DFT-r2SCAN gives HfNi₅ [F4̄3m] a mean energy of a set of vacancies of 1.97 eV. r²SCAN+rVV10 gives Mg₂Ga₄O₂S₅Cl₂ [P3m1] a net magnetic moment of 0.00 μB/atom. DFT-HSE06 gives SnGeO₄ [I4₁md] a calculated least direct gap of 3.06 eV and a calculated band gap with spin-orbit coupling of 3.06 eV. DFT-HSE06 predicts that Pb16HgZr15O48 [P1] has a volume of 14.6 Å³/atom. DFT-r2SCAN predicts that NaHg2AlO4 [P2/c] has a net magnetic moment of 0.00 μB/atom. r²SCAN+U+rVV10 gives cobalt blue (CoAl₂O₄) a lowest optical vibration at Γ of 206 cm⁻¹. DFT-r2SCAN predicts that Y2Si2O7 [Pnma] has a shear modulus of 67 GPa and a Young's modulus of 169 GPa. Experimentally, Y2Si2O7 (C2/m) has a shear modulus of 65 GPa. Experimentally, Y2Si2O7 (beta (type C), C2/m) has a Young's modulus of 188 GPa (ceramic, 300 K, nanoindentation). DFT-r2SCAN gives CuCr₂Cl₆ [Cm] a formation energy of -1.26 eV/atom. DFT-r2SCAN predicts that Tm₃Al₅O₁₂(100) [Pm] has a surface energy of 1.64 J/m2. r²SCAN+rVV10 predicts that ZnTlGaSb₂ [P4bm] (without spin polarization) has a shear modulus of 24.8 GPa and a Young's modulus of 64 GPa. r²SCAN+U, at the ground state's structure gives CaLaAlHfO6 [P21] an estimated depth of Ce³⁺'s 5d level below the conduction band of 0.40 eV. DFT-r2SCAN gives SrCa₂GeS₄ [Cm] a binding energy of a hydrogen-like donor of 26.4 meV, an orbital radius of a hydrogen-like donor of 21.2 Å and a static permittivity that screens a point charge of 12.7.